Simulation summary

[PET-OMAD-S+D3(BJ) (machine-learned potential)] ordered In₀.₁₂₅Ga₀.₈₇₅Se₀.₅S₀.₅ (space group Cm, no. 8) (remark: without LO-TO splitting): highest optical phonon frequency at Γ = 341 cm-1
[DFT-PBEsol] Co₃GeSnS₂ (space group R-3m, no. 166), (0001) in-plane biaxial strain of -1.5%, no out-of-plane cell relaxation: average distance from each atom to its closest neighbor = 2.260 Å, minimum first-shell distance around Co = 2.139 Å, longest Co bond length in the first coordination shell = 2.139 Å
[DFT-PBEsol] CdGa₂S₄ (cadmium gallium sulfide) (space group Cccm, no. 66): crystal density = 4.384 g cm⁻³, average distance from each atom to its closest neighbor = 2.376 Å, a-axis lattice constant = 6.019 Å, b-axis length = 9.845 Å, lattice parameter c = 9.719 Å, ⟨d⟩ from the Cd site to its 8 NNs = 2.913 Å [expt.: CdGa2S4 (defect chalcopyrite, I-4): density = 4.03 g/cm³]
[DFT-PBEsol] Ga₄Al₂P₃Sb₃ (space group Pm, no. 6): formation energy from the elements = -0.21 eV per atom
[DFT-r2SCAN] VTiNbO₆ (vanadium titanium niobium oxide) (space group Cm, no. 8), (001) in-plane biaxial strain of +3%, no out-of-plane cell relaxation: calculated band gap Eg = 0.71 eV
[DFT-PBEsol] Ta2VO6 (space group P42/mnm), spins ferromagnetic: a-axis lattice constant = 4.765 Å, lattice parameter c = 8.981 Å, crystal density = 8.287 g cm⁻³, average distance from each atom to its closest neighbor = 1.998 Å [expt.: Ta2VO6 (trirutile, P42/mnm): a = 4.758, c = 9.159 Å]
[PBE+U] Sr2NiAl3O8 (space group P21): net magnetization = 0.21 μB per atom
[DFT-PBEsol] NiTi austenite: atomic volume = 13.1 A^3/atom [expt.: NiTi (P21/m): volume = 13.69 Å³/atom (diffraction)]
[DFT-r2SCAN] Co2GeSi (space group P21), +1.5% uniaxial strain along [100]: atomic volume = 11.3 A^3/atom
[PET-OMat-S (machine-learned potential)] TaRuCN (space group P-6) (remark: without LO-TO splitting): highest optical phonon frequency at Γ = 664 cm-1
[DFT-r2SCAN] MgZnSc4O8 (space group F-43m), +2.4% uniaxial strain along [001]: electron effective mass m* = 0.61 m₀
[DFT-r2SCAN] ordered In₀.₂₅Sc₀.₇₅N (space group Pmm2, no. 25), ε_biax = +1% in the (001) plane: a-axis lattice constant = 3.764 Å, b-axis length = 4.598 Å, lattice parameter c = 6.394 Å, crystal density = 4.588 g cm⁻³, average distance from each atom to its closest neighbor = 2.137 Å, minimum first-shell distance around Sc = 2.093 Å